Calculated properties

Bi₃Pt₂ (space group No. 194) was studied in DFT-LDA, where its calculated E_g equals 0.00 eV.

Al3PAs2 (space group Cc) was studied in GGA-PBEsol, where its directionally averaged hole effective mass (harmonic mean) equals 0.272 m₀ and its E − E(Imm2 ordering) equals -0.443 meV atom⁻¹.

Within GGA-PBEsol, Cu₅Ni (space group No. 164) is found to have a density of states N(E) averaged over approximately E_F ± 0.2 eV of 0.435 states/eV per atom.

K2MgSiO4 (space group F-43m) was studied in GGA-PBE, where its ΔE_f equals -2.37 eV/atom.

Within GFN1-xTB (tight binding), Ge₅Si₃ (space group No. 8) (+1.5% uniaxial strain along [100]) (remark: doubtful: the gap is so narrow that the bands may be crossed or inverted) is found to have a calculated E_g of 0.12 eV.

manganese titanate (MnTiO₃) (space group No. 161) (+3% biaxial strain in the (0001) plane, other dimensions held) was studied in rigid-ion Morse (force field), where its total energy per atom referenced to zero strain equals 24.95 meV atom⁻¹ and its average of the two in-plane principal stresses (tension taken as positive) equals 11.51 GPa.

Within GGA-PBEsol, Li₅OP (space group No. 216) is found to have a calculated smallest direct gap of 0.742 eV.

Experimentally, unstrained SiO2 (rutile (stishovite), P42/mnm) has a highest zone-centre phonon of 967 cm⁻¹ (Raman scattering). silica (SiO₂) (space group No. 181) (+3% biaxial strain in the (0001) plane) was studied in non-SCC DFTB (tight binding) (remark: without LO-TO splitting), where its highest phonon wavenumber at q = 0 (without LO–TO splitting) equals 1182 cm-1.

Within GGA-PBEsol, Br₂CaH₁₂O₆ (space group No. 150) (+1% uniaxial strain along [0001], other dimensions held) (remark: doubtful) is found to have a directionally averaged hole effective mass (harmonic mean) of 1.327 m₀.

Within HSE03, Hg₂SSe (space group No. 115) is found to have a calculated E_g of 0.00 eV.

Within SevenNet-l3i5 (machine-learned potential), N₂NbTa (space group No. 150) (-0.75% uniaxial strain along [1-100]) is found to have a volume of 11.7 A^3/atom.

Within SCAN, PbSnCS (space group P3m1) is found to have a DOS at the Fermi level of 0.050 states/eV per atom.

Within HSEsol, Ca3Zn6As3BiP2 (space group P31m) (+1.6% uniaxial strain along [11-20]) is found to have a calculated E_g of 0.91 eV.

Within LAK, Co₃Ni₃Pt₂ (space group No. 99) is found to have a density of states N(E) averaged over approximately E_F ± 0.2 eV of 0.791 states/eV per atom, a spin polarization near the Fermi level of -68.31 % and a largest local magnetic moment (spin contribution) of 2.114 μ_B.

Mo₃W (space group No. 10) (+1.5% biaxial strain in the (001) plane) was studied in EAM (force field), where its total energy per atom referenced to zero strain equals 10.47 meV atom⁻¹ and its average of the two in-plane principal stresses (tension taken as positive) equals 7.004 GPa.

Within r2SCAN meta-GGA, AlN₂W (space group No. 156) (+1.5% biaxial strain in the (0001) plane) is found to have a density of states N(E) averaged over approximately E_F ± 0.2 eV of 0.690 states/eV per atom and an average Fermi velocity of 2.322 10⁵ m/s.

Within optB88-vdW, CrFe₃Ge₈ (space group No. 21) is found to have a magnetic moment of 0.35 Bohr magnetons per atom.

Within GGA-PBEsol, a 2D form of As₂Br₂TaV (-0.5% biaxial strain in its plane) is found to have a magnetic moment of 0.18 Bohr magnetons per atom.

Within GGA-PBEsol, AgNiAsCl (space group R3m) (at 5 GPa) is found to have a volume of 16.3 A^3/atom.

Ge₃Se₄Sn (space group No. 12) (+1% biaxial strain in the (001) plane) was studied in RPBE, where its calculated E_g equals 0.00 eV.

Within GGA-PBEsol, GeO₆Si₂ (space group No. 5) (+1.6% biaxial strain in the (001) plane) (remark: doubtful) is found to have a directionally averaged hole effective mass (harmonic mean) of 3.147 m₀.

Experimentally, unstrained ZnO (zinc blende, F-43m) has a band gap of 3.27 eV. zinc oxide (ZnO) (space group No. 216) (+3% uniaxial strain along [111], other dimensions held) was studied in GW (G₀W₀@LDA), where its calculated smallest direct gap equals 2.017 eV.

Within GGA-PBE, GdIr₂KSe₆ (space group No. 123) (on the lattice of KGdIr2S6) is found to have a nearest-neighbor distance averaged over all atoms of 2.518 Å and an average distance from the Se site to its 2 nearest neighbors of 2.422 Å.

CdN₂Si (space group No. 160) (+0.5% biaxial strain in the (0001) plane) was studied in GGA-PBEsol, where its volume equals 12.2 A^3/atom.